Computed values

With r2SCAN+rVV10, we obtain for Tl2BaS2 (space group No. 166) a unit-cell parameter a of 4.388 Å, a c lattice constant of 27.78 Å, a calculated density of 6.563 g cm⁻³, an average nearest-neighbor distance of 3.012 Å and an average distance between Ba and its 6 nearest neighbours of 3.137 Å.

Calculations on niobium on the zirconium site in ZrHf2C3 (space group No. 164) (25% Nb substitution) with r2SCAN yield a unit-cell parameter a of 3.283 Å, a c lattice constant of 16.09 Å, an average distance from the dopant site to its 6 nearest neighbors of 2.277 Å and a change in average atomic volume of -1.309 %.

Calculations on antimony on the nickel site (site 1 of 2) in Ni4SrO8 (space group No. 166) (substitution level 1/8) with PBEsol yield a unit-cell parameter a of 5.768 Å, a c lattice constant of 17.51 Å, an average distance from the dopant site to its 6 nearest neighbors of 1.990 Å and a change in average atomic volume of 3.806 %.

With r2SCAN, we obtain for NiAs-type SnPt (space group No. 194) a unit-cell parameter a of 4.137 Å and a c lattice constant of 5.478 Å. Experimentally, SnPt (P63/mmc) has a = 4.108, c = 5.45 Å (diffraction).

Calculations on mercury on the zinc site in ZnTe (space group No. 181) (3.7% Hg substitution) with HSE06 yield a unit-cell parameter a of 4.322 Å, a c lattice constant of 9.749 Å, an average distance from the dopant site to its 4 nearest neighbors of 2.833 Å and a change in average atomic volume of 0.712 %.

Calculations on MnKF6 (space group No. 166) with r2SCAN yield a unit-cell parameter a of 7.262 Å, a c lattice constant of 7.094 Å, a calculated density of 3.199 g cm⁻³, an average nearest-neighbor distance of 1.894 Å and an average distance between Mn and its 6 nearest neighbours of 1.770 Å.

With r2SCAN, we obtain for MnCrV4 (space group No. 123) a unit-cell parameter a of 2.890 Å, a c lattice constant of 8.865 Å, a calculated density of 6.967 g cm⁻³, an average nearest-neighbor distance of 2.485 Å and an average distance between V and its 14 nearest neighbours of 2.696 Å.

Calculations on Sb substituting for Co in D019 MoCo3 (space group P63/mmc) (1 in 18) with r2SCAN (remark: doubtful) yield a unit-cell parameter a of 5.125 Å, a c lattice constant of 4.172 Å, an average distance from the dopant site to its 12 nearest neighbors of 2.641 Å and a change in average atomic volume of 4.245 %.